Simulation summary

Mo2PtNbSe8 (Pmm2) by r2SCAN+D3(BJ) (remark: without LO-TO splitting) → highest zone-center phonon 314 cm⁻¹
GaV3C2 (P63/mmc) by PET-OMAD-S (machine-learned potential) (remark: without LO-TO splitting) → highest zone-center phonon 671 cm⁻¹
AlFeMn (P4/nmm) by GGA-PBEsol → elastic constant C13 147.8 GPa, elastic constant C33 254.9 GPa, elastic constant C44 158.1 GPa, largest spin moment on one atom 1.746 μB, Poisson's ratio (Hill average) 0.241, longitudinal speed of sound in a polycrystal 7.010 km/s
ordered In0.4Ga0.6P0.2As0.8 (R3m) by GGA-PBEsol → lowest optical phonon at the zone centre (negative if imaginary) 35.43 cm⁻¹
paramontroseite vanadium dioxide by HSE06 → volume 11 Å³ per atom; vs experiment: volume = 11.21 Å³/atom (diffraction)
ordered Rb0.5K0.5TlBr0.5Cl1.5 (Pm) by GGA-PBEsol → static dielectric constant 12
ZnAuNiY (R3m), +2.25% biaxial strain in the (0001) plane by HSE06 (remark: without LO-TO splitting) → highest zone-center phonon 183 cm⁻¹
HfCo2Ga (Fm-3m) by revTPSS → magnetic moment 0.3 μB per atom; vs experiment: saturation moment per atom = 0.135 μB (L2_1)
AlNi2Pt2Co4Si3 (Fmm2) by PET-OMat-S (machine-learned potential) → bulk modulus 170 GPa
Zn2La3 (Immm) by GGA-PBEsol → density of states within about 0.2 eV of the Fermi level 1.202 states/eV per atom, Drude plasma energy (mean over directions) 3.035 eV, resistivity times mean free path, ρλ (mean over directions) 16.20 10⁻¹⁶ Ω m²
AlVTiN (P-6m2) by r²SCAN → density of states within about 0.2 eV of the Fermi level 0.622 states/eV per atom
GaIn5Sb6 (C222) by PET-MAD-S 1.6 (machine-learned potential) → bulk modulus 44 GPa